PBEsol+DMFT at 600 K with a fixed double counting predicts that allabogdanite (Fe2P) [Pnma] (double counting: fixed, kelvin: 600) has a smaller of the magnetic-ion shares of the valence and conduction band edge states in DMFT, taken as 0 when no gap exists or a wide band sets it of 0.0 %.
r2SCAN+U+rVV10 predicts that FeBr3 [Pnnm] has a maximum altermagnetic spin splitting of 0.19 eV, an avg. altermagnetic splitting ΔE_avg of 0.040 eV and an energy of the lowest non-altermagnetic order relative to the lowest altermagnetic order of 5.7 meV per magnetic atom.
r²SCAN gives La2MgMnO6 [P21/c] a ρ of 6.45 g/cm3, a formation energy ΔE_cp relative to the most competing phases of -75 meV atom⁻¹ and an atomisation energy per atom of 6.18 eV/atom.
r²SCAN gives HfMn6Ga2Ge4 [P6/mmm] a mean atomic volume of 14.2 Å³/atom.
PBE gives Nb5SiB4 [Pmmn] a ρ of 7.22 g/cm3, a formation energy ΔE_cp relative to the most competing phases of 79 meV atom⁻¹, an atomisation energy per atom of 7.14 eV/atom and an electronic density of states at the Fermi level N(E_F) of 0.30 per eV per atom.
r²SCAN gives Co2AsO6 [C2/m] (metal: Li, role: cathode) a mean Li half-cell voltage on discharge to 1.5 V of 2.08 V, a Li storage capacity down to 1.5 V of 1114 mAh/g and a ΔV/V (Li half-cell, discharged to 1.5 V) of 91 %.
HSE06 gives Sc2SeS2 [Immm] a calculated E_g of 2.06 eV.
PBE gives Lu7Ir2Se2 [Imm2] a mean atomic volume of 23.6 Å³/atom.
r2SCAN+U+rVV10 predicts that FeNbCl8 [Cmcm] has a largest site-resolved magnetic moment of 3.85 μ_B, a magnetic polarization J of 0.00 T and a ferromagnetic stabilization energy relative to the lowest competing magnetic order of -6 meV per magnetic atom.
r²SCAN predicts that K3Pd2F12 [P-4m2] has a ρ of 3.33 g/cm3, a formation energy ΔE_cp relative to the most competing phases of 22 meV atom⁻¹, an atomisation energy per atom of 3.31 eV/atom and an electronic density of states at the Fermi level N(E_F) of 0.71 per eV per atom.
r2SCAN+U predicts that BaMg2Mo3O12 [P63/m] has a formation energy of -2.46 eV/atom.
r²SCAN predicts that CsK4Br5 [Pmma] has a magnetic moment of 0.00 μB/atom.
r2SCAN+rVV10 predicts that RbVCl3 [P63/mmc] has a largest site-resolved magnetic moment of 2.36 μ_B, a magnetic polarization J of 0.00 T and a ferromagnetic stabilization energy relative to the lowest competing magnetic order of -173 meV per magnetic atom. In the lab, it shows an ordered moment of 2.31 μB (for V, extrapolated to 0 K, by neutron scattering).
r2SCAN+U gives CuFeO(AsO4) [C2/c] a mean atomic volume of 11.8 Å³/atom.
r²SCAN gives CsPd3TlPb4 [P3m1] a mean atomic volume of 30.2 Å³/atom.
HSE06 predicts that YbZrF6 [Fm-3m] has a calculated E_g of 1.95 eV.
r2SCAN+U predicts that tavorite-type LiV(PO4)F has an average deinsertion voltage V_av (100% of Li removed) of 3.82 V.
HSE06 predicts that Li2Mg2Mn3As4 [I-42m] has a calculated minimum direct band gap of 1.77 eV.
r2SCAN+U+rVV10 predicts that Ni3Si2O5(OH)4 [P31m] has a mean atomic volume of 9.7 Å³/atom.
r2SCAN+D3 gives NaOH [Pbcm] a mean atomic volume of 9.2 Å³/atom. Measurements on NaOH (P21/m) find a volume of 10.98 Å³/atom (diffraction).
r²SCAN gives KMnN2 [Pnma] a magnetic moment of 0.00 μB/atom.
PBE predicts that TlMnCrF6 [F-43m] has a formation energy of -2.36 eV/atom.
vdW-DF-cx predicts that TlRhSnBr6 [C2] has a calculated E_g of 0.87 eV.
PBE predicts that La2Ir5B4 [Fmmm] has a bulk modulus K of 206 GPa.